formula  symmetry  system  method  remark  result  lab value
H2CdO2  P-3m1  -0.8% biaxial strain in the (0001) plane  HSE06@PBE  -  theoretical minimum direct energy gap 3.666 eV  -
CdZn<sub>3</sub>O<sub>4</sub>  #6  +2% uniaxial strain along [010], other dimensions held  PBE+D3  -  theoretical minimum direct energy gap 0.337 eV  CdZn3O4 (alloy, P63mc): band gap 2.46 eV (film, near-band-edge luminescence)
Pb2Sn4S3Se3  Pm  -0.5% uniaxial strain along [001]  DFT (LDA)  -  ΔE vs. the undeformed cell 0.079 meV/atom; uniaxial stress (tension positive) -0.269 GPa  -
Cu<sub>6</sub>GaSn  #25  -  DFT-PBEsol  -  lattice constant a 4.240 Å; unit-cell edge length b 5.339 Å; cell parameter along the c axis 4.577 Å; crystallographic density D<sub>x</sub> 9.129 g cm⁻³; average nearest-neighbour interatomic distance 2.566 Å; shortest Sn–neighbor distance in the first coordination shell 2.662 Å  -
cobalt(II) telluride  #194  +0.75% biaxial strain in the (0001) plane  PBE+SOC  -  density of states at the Fermi level 0.862 states/eV per atom  -
Nb<sub>2</sub>S<sub>3</sub>Te  #44  -  PET-OMat-S (machine-learned potential)  doubtful: it includes the strain energy of another functional's geometry  enthalpy of formation -0.9 eV/atom  -
Cd2Sb2O7  C2/m  -  DFT-PBEsol  -  atomic volume 16 Å3/atom  -
Ni<sub>2</sub>HfMnO<sub>6</sub>  #146  -  RPBE  not the ground state  maximum site-projected spin moment 2.870 Bohr magnetons  -
iron(II) telluride  #63  -  DFT-r2SCAN  not the ground state  magnetization M 0.0 Bohr magnetons per atom  -
W<sub>4</sub>Se<sub>7</sub>Te  #156  -1.5% biaxial strain in the (0001) plane  GFN1-xTB (tight binding)  -  theoretical VBM–CBM gap 0.7 eV  -
Al2B4N5As  Cm  -  DFT (LDA)  doubtful: the cells may differ in a second way, such as a distortion that only some of them made, so their differences needn't come from the stated change  atomic volume 9 Å3/atom  -
PZT 50/50  #87  -  DFT-PBEsol  without LO-TO splitting  highest optical phonon frequency at Γ 787 cm-1  -
MnHgVO<sub>4</sub>  #63  -  PBE+U  -  magnetization M 0.0 Bohr magnetons per atom  -
K<sub>2</sub>NaMn<sub>2</sub>O<sub>4</sub>  #70  -  PBE+U  -  enthalpy of formation -1.8 eV/atom  -
YAg<sub>2</sub>  #191  on the lattice of YGa2  DFT-PBEsol  doubtful  lowest ω<sub>opt</sub>(Γ) (< 0 if imaginary) -94.27 cm-1  -
Ge<sub>2</sub>SiC  #25  at 6 GPa  DFT-PBEsol  -  atomic volume 16 Å3/atom  -